{"compound": "wurtzite beryllia", "method": "r2SCAN+rVV10", "ionisation energy of a hydrogen-like donor [meV]": 220.0, "effective donor Bohr radius a_D [Å]": 4.8, "effective static dielectric constant seen by a point charge": 6.9}
{"compound": "orthorhombic Ca4Ag3Zn", "space_group": "#25", "method": "DFT (r2SCAN)", "formation energy [eV atom⁻¹]": -0.29}
{"compound": "tetragonal CaGa4", "space_group": "#139", "system": "(110)-oriented surface", "method": "DFT (r2SCAN)", "workfunction [eV]": 3.92}
{"compound": "hexagonal KZnP", "space_group": "#194", "method": "DFT (r2SCAN)", "volume per atom [Å³/atom]": 24.2, "experimental value": "volume 24.48 Å³/atom (diffraction)"}
{"compound": "orthorhombic CaPtGe2", "space_group": "#71", "system": "(001)-oriented surface", "method": "DFT (r2SCAN)", "workfunction [eV]": 3.48}
{"compound": "rhombohedral Sr2Rh3Sn", "space_group": "#166", "method": "DFT (r2SCAN)", "formation energy [eV atom⁻¹]": -0.50}
{"compound": "orthorhombic La2In3Sn3", "space_group": "#47", "system": "(112)-oriented surface", "method": "DFT (r2SCAN)", "surface formation energy [J/m^2]": 0.60}
{"compound": "orthorhombic TaCoB2", "space_group": "#62", "method": "DFT (r2SCAN)", "D_calc [g/cm³]": 11.56, "energy relative to competing phases [meV per atom]": 18, "cohesive energy [eV atom⁻¹]": 6.88, "DOS(E_F) [per eV per atom]": 0.33}
{"compound": "orthorhombic potassium sulphate", "method": "hybrid DFT (HSE06)", "calculated E_g [eV]": 7.14}
{"compound": "Li2GeTeO6", "space_group": "R3", "system": "neutral O vacancy, O-rich", "method": "hybrid DFT (HSE06)", "formation enthalpy [eV]": 2.54}
{"compound": "orthorhombic K3TaSe4", "space_group": "#62", "method": "derived from HSE06, and from the study of self-trapping (r2SCAN+rVV10, with the carrier's self-interaction removed)", "calculated band gap minus the self-trapped hole level depth [eV]": 2.60}
{"compound": "Rh2Ga5", "space_group": "C2/c", "system": "(110) surface", "method": "DFT (r2SCAN)", "workfunction [eV]": 4.40}
{"compound": "orthorhombic CdInSbTe", "space_group": "#25", "method": "r2SCAN+rVV10", "D_calc [g/cm³]": 5.68, "energy relative to competing phases [meV per atom]": 56, "cohesive energy [eV atom⁻¹]": 2.62}
{"compound": "orthorhombic Gd2ZrO5", "space_group": "#63", "method": "hybrid DFT (HSE06)", "calculated direct gap E_g^dir [eV]": 5.59, "calculated fundamental gap including spin–orbit effects [eV]": 5.46}
{"compound": "monoclinic strontium aluminum fluoride (SrAlF5)", "space_group": "#14", "method": "DFT (r2SCAN)", "shear modulus [GPa]": 36, "elastic modulus [GPa]": 92}
{"compound": "tetragonal Ba2NbO4", "space_group": "#139", "method": "DFT (PBEsol)", "D_calc [g/cm³]": 6.52, "energy relative to competing phases [meV per atom]": 5, "DOS(E_F) [per eV per atom]": 0.37}
{"compound": "β-tungsten diphosphide", "system": "compare: structure", "method": "BEEF-vdW against the same structure relaxed again", "BEEF-vdW energy difference, this structure minus the lower one in its trial report [meV per atom]": -6}
{"compound": "triclinic Ba7YAl16O32", "space_group": "#1", "method": "r2SCAN0", "calculated E_g [eV]": 1.94}
{"compound": "tetragonal BaSiP2", "space_group": "#122", "method": "DFT (r2SCAN)", "formation energy [eV atom⁻¹]": -0.84}
{"compound": "triclinic Cu2InAlSeS3", "space_group": "#1", "system": "point defect Cd_{In}", "method": "a hydrogen-like model (on r2SCAN's band mass)", "remark": "a hydrogen-like estimate", "distance of the deepest charge transition level from the closer band edge [eV]": 0.11, "dopant acceptor ionisation energy from the valence-band edge [eV]": 0.11}
{"compound": "orthorhombic Mg4Al", "space_group": "#71", "system": "(110)-oriented surface", "method": "r2SCAN+rVV10", "surface formation energy [J/m^2]": 0.70}
{"compound": "Cs2Mo9Te10", "space_group": "R-3", "method": "DFT (r2SCAN)", "formation energy [eV atom⁻¹]": -0.53}
{"compound": "orthorhombic Ac2RuO6", "space_group": "#19", "method": "DFT (r2SCAN)", "magnetic moment per atom [Bohr magnetons per atom]": 0.00}
{"compound": "monoclinic AgGeSiAs3", "space_group": "#8", "method": "hybrid DFT (HSE06)", "calculated E_g [eV]": 0.00}